Simulation summary

At the DFT-LDA level, Hf₄GaPbAs₆ in No. 121 shows a mean atomic volume of 19 Å³ per atom.
At the r2SCAN+rVV10 level, AlNi₂Cu₃ in No. 191 shows a mean atomic volume of 12 Å³ per atom.
According to HSE06 hybrid DFT, BaPdZn₂Si in No. 107 has a mean atomic volume of 21 Å³ per atom.
At the r2SCAN+D3(BJ) level, ZrSnPt₃Se₁₀ in No. 156 (at 1.5 gigapascals) shows a mean atomic volume of 22 Å³ per atom.
At the revTPSS level, Zn4S2SeTe in P3m1 shows a mean atomic volume of 22 Å³ per atom.
At the MACE-MPA-0 (machine-learned potential) level, MgCd₂Ti₃Ru₃Ir₃ in No. 44 shows a mean atomic volume of 15 Å³ per atom.
At the r2SCAN meta-GGA level, Hf₂Zr₄TiVN₄ in No. 44 shows a mean atomic volume of 15 Å³ per atom.
At the r2SCAN meta-GGA level, HgF₂ (mercuric fluoride) in No. 62 shows a mean atomic volume of 13 Å³ per atom. Measurements on HgF2 (Fm-3m) find a volume of 14.17 Å³/atom (diffraction).
According to DFT (PBEsol), Ta₄Pt in No. 12 has a mean atomic volume of 17 Å³ per atom.
At the SevenNet-0 (machine-learned potential) level, Hf₃MoGa₂ in No. 10 (remark: doubtful: it relaxed to a cell whose proportions differ from the given one's by over 8%) shows a mean atomic volume of 18 Å³ per atom.
According to PET-OMat-S (machine-learned potential), ZnPdCu2 in P4/mmm has a mean atomic volume of 13 Å³ per atom.
At the DFT (PBEsol) level, Rb2NaCaF6 in Fm-3m (at 3 GPa) shows a mean atomic volume of 16 Å³ per atom.
At the DFT (PBEsol) level, TiNbC in I41md shows a mean atomic volume of 13 Å³ per atom.
According to OFR2, VIr in Cmcm has a mean atomic volume of 14 Å³ per atom. Measurements on VIr (P4/mmm) find a volume of 14.00 Å³/atom (diffraction).
At the SevenNet-l3i5 (machine-learned potential) level, BaCuAlSi₂ in No. 119 ([001] axis strained uniaxially by -0.8%) shows a mean atomic volume of 20 Å³ per atom.
According to r2SCAN meta-GGA, FeNbF6 in Fm-3m has a mean atomic volume of 16 Å³ per atom. In the lab, FeNbF6 (R-3) shows a volume of 14.85 Å³/atom (diffraction).
According to MACE-MPA-0 (machine-learned potential), BaV₂As₂O₁₁ in No. 166 has a mean atomic volume of 15 Å³ per atom.
At the DFT-LDA level, BaBePH in No. 156 shows a mean atomic volume of 16 Å³ per atom.
At the WC level, AuTlSe₂ in No. 5 shows a mean atomic volume of 27 Å³ per atom.
According to DFT (PBEsol), ordered Mg₀.₂Zn₀.₈Te in No. 119 has a mean atomic volume of 29 Å³ per atom.
According to DFT (PBEsol), LiLa₂AuO₂Te₂ in No. 115 has a mean atomic volume of 21 Å³ per atom.
At the DFT-LDA level, MgSeS in No. 8 shows a mean atomic volume of 22 Å³ per atom.
According to r2SCAN meta-GGA, Hf₂ZrNi₄Sb₄ in No. 121 has a mean atomic volume of 20 Å³ per atom.
According to r2SCAN+rVV10, WNbS₂TeSe in No. 6 has a mean atomic volume of 21 Å³ per atom.